When BeCd3TeSe3 (space group R3m) is calculated with PBEsol, the transverse sound velocity v_t of the polycrystalline aggregate is 1.873 km s⁻¹ and the Debye temperature from elastic constants is 210.6 K.
We ran HSE06 on IrPtSi2 (space group Pmc21) and found that its E_f is -0.90 eV per atom.
When NaCuGa2O4 (space group P-6m2) is calculated with r²SCAN (remark: without LO-TO splitting), the highest optical phonon frequency at Γ is 737 cm^-1.
When LaTiN2 (space group P4/mmm) (with the lattice vectors of LaMoN2) is calculated with r²SCAN, the calculated band gap E_g is 0.00 eV.
When Zn3AsI3 (space group Pm) is calculated with PET-OMAD-S (machine-learned potential), the E_f is -0.51 eV per atom.
We ran PBEsol on InGaAl2O6 (space group R-3) (+0.5% uniaxial strain along [0001]) and found that its lowest optical phonon frequency at Γ (imaginary shown as negative) is 119.1 cm^-1, its average κ_L at room temperature is 9.120 W/(m K), its κ_L (⊥ c, 300 K) is 10.13 W/(m K), its lattice thermal conductivity in the c direction at room temperature is 7.106 W/(m K) and its direction-averaged lattice contribution to the thermal conductivity at room temperature with every element isotopically pure is 9.139 W/(m K).
We ran PBEsol on Ti2TaBi (space group P4/mmm) and found that its lowest optical phonon frequency at Γ (imaginary shown as negative) is 102.1 cm^-1.
We ran BEEF-vdW on NbMo4 (space group P-1) and found that its D(E) averaged from about 0.4 eV below to about 0.4 eV above E_F is 0.558 states/eV per atom.
We ran WC on SrPdZn4 (space group F-43m) and found that its atomic volume is 16.4 Å³/atom.
When AgCa2GaSe4 (space group I-42m) is calculated with PET-OMat-S+D3(BJ) (machine-learned potential) (remark: without LO-TO splitting), the highest optical phonon frequency at Γ is 231 cm^-1.
When Hf4InC2Se (space group P-6m2) is calculated with r²SCAN, the phonon-limited basal-plane resistivity at room temperature is 11.95 μΩ-cm, the phonon resistivity ρ_ph parallel to c at room temperature is 33.25 μΩ-cm, the λ_ep is 0.128 and the 300 K electron mean free path is 21.61 nm.
When ordered GaSb0.5As0.5 (space group Cm) is calculated with r²SCAN, the calculated band gap E_g is 0.15 eV. Measurements on GaSb0.5As0.5 (alloy, F-43m) find a band gap of 0.81 eV.
When AlBN2 (space group Pm) is calculated with r2SCAN+rVV10, the unit-cell edge length a is 3.122 Å, the unit cell dimension b is 2.782 Å, the lattice constant c is 4.424 Å, the density is 2.904 g/cc, the mean nearest-neighbor separation is 1.529 Å and the β (conventional cell) is 101.7 deg.
When 1T-SnSe2 (space group P-3m1) (+1.5% uniaxial strain along [1-100]) is calculated with r2SCAN+D3(BJ) (remark: doubtful), the lattice thermal conductivity in the c direction at room temperature is 1.642 W/(m K). Experimentally, unstrained SnSe2 (P-3m1) has a thermal conductivity of 0.9 W/(m K) (single crystal, along c, 300 K, laser flash).
When LuAuOSe (space group Cmme) is calculated with HSE06, the calculated minimum direct band gap is 1.092 eV.
We ran HSE06 on Zr3AuAl3Si2 (space group P-62m) and found that its E_f is -0.68 eV per atom.
When AlGeP (space group R3m) is calculated with RS-DDH, the calculated band gap E_g is 1.05 eV.
When KInO2 (space group P63/mmc) is calculated with B1WC, the calculated minimum direct band gap is 3.630 eV.
When CaNiF6 (space group R-3) is calculated with CHGNet 0.3.0+D3(BJ) (machine-learned potential), the atomic volume is 12.6 Å³/atom.
When Sn3Te2I2 (space group C2/m) is calculated with PBEsol, the max. Γ phonon freq. (computed cell) is 134.2 cm^-1.
We ran LDA on MnSn (space group P213) and found that its magnetization M is 1.60 Bohr magnetons per atom.
We ran PBEsol on rock-salt NaBr (space group Fm-3m) and found that its calculated band gap E_g is 4.08 eV. When it is measured, the optical gap is 6.7 eV (lowest absorption peak).
We ran GAM on Ta2V (space group P4/nmm) and found that its D(E) averaged from about 0.2 eV below to about 0.2 eV above E_F is 1.484 states/eV per atom.
We ran HSE06 on CuAl4GaO8 (space group R3m) (remark: without LO-TO splitting) and found that its highest optical phonon frequency at Γ is 807 cm^-1.